First-principles data

We ran B3LYP on tetragonal cadmium indium selenide (CdIn2Se4) in I-42m, no. 121 (pressurized to 4.5 GPa) and found that its calculated energy gap is 1.84 eV. In the lab, CdIn2Se4 (P-42m) at ambient pressure shows a band gap of 1.55 eV (photocurrent spectral response in a photoelectrochemical cell).

When rhombohedral CoZnAsBr in R3m, no. 160 ((0001) biaxial strain, ε = -1.2%) is calculated with PBE, the calculated energy gap is 0.00 eV.

We ran GW (G₀W₀@PBEsol) on GaAlN2 in P3m1 (+4.5% shear strain between [0001] and [1-100]) and found that its calculated energy gap is 3.81 eV.

We ran PBEsol on orthorhombic titanium molybdenum silicide (TiMo2Si6) in C222, no. 21 (+3% [010]/[001] shear strain) and found that its calculated energy gap is 0.00 eV.

We ran PBE0@PBE on monoclinic indium gallium aluminum oxide (In2GaAlO6) in Cm, no. 8 ((001) biaxial strain, ε = +1%) and found that its calculated energy gap is 3.69 eV.

When tetragonal thallium scandium fluoride (TlScF4) in P4/mmm, no. 123 (uniaxial strain ε = +1% along [001]) is calculated with LDA, the calculated energy gap is 4.11 eV.

When alpha-cristobalite SiO2 is calculated with GW (G₀W₀@PBEsol), the calculated energy gap is 8.76 eV. Experimentally, SiO2 (phase not stated) has a band gap of 9.0 eV (indirect).

When orthorhombic Mn3CoNi4 intermetallic in Cmmm, no. 65 is calculated with vdW-DF, the calculated energy gap is 0.00 eV.

When cubic ordered CsI0.75Br0.25 in Im-3m, no. 229 is calculated with r²SCAN+D3(BJ), the calculated energy gap is 4.42 eV.

We ran r2SCAN on cubic manganese aluminum gallium carbide (Mn6AlGaC2) in Fm-3m, no. 225 (uniaxial strain ε = +1.6% along [111]) and found that its calculated energy gap is 0.00 eV.

When monoclinic strontium rhodium tantalum oxide (Sr4RhTaO8) in C2/m, no. 12 is calculated with r2SCAN, the calculated energy gap is 0.60 eV.

When zinc-blende CdSe in F-43m is calculated with GW (G₀W₀@PBE), the calculated energy gap is 1.32 eV. When it is measured, the band gap is 1.7 eV (sphalerite, 300 K, direct).

We ran PBE on rhombohedral lead tin germanide (PbSnGe2) in R3m, no. 160 and found that its calculated energy gap is 0.00 eV.

We ran PBE0@PBE on chalcopyrite BeSiN2 in I-42d, no. 122 (uniaxial strain ε = +2.4% along [001]) and found that its calculated energy gap is 5.48 eV.

When ScInO3 in R3c is calculated with B3LYP, the calculated energy gap is 4.53 eV.

We ran HSE06 on hexagonal PbHgSeTe in P63mc, no. 186 and found that its calculated energy gap is 0.90 eV.